Calculated properties

RhIn₂ (space group Fm-3m, #225) was studied in PET-MAD-S 1.6 (machine-learned potential), where its bulk modulus equals 102 GPa. Within PBEsol, Nb₂Co₂SiGe (space group P-4m2, #115) is found to have a bulk modulus of 204 GPa. Experimentally, Y2O3 (Ia-3) has a bulk modulus of 149.5 GPa (single crystal, Brillouin scattering). Gd2S3-type Y₂O₃ was studied in HSE06, where its bulk modulus equals 151 GPa. Within PET-MAD-S 1.6 (machine-learned potential), BaIn4Bi2 (space group P42/mnm) is found to have a bulk modulus of 30 GPa.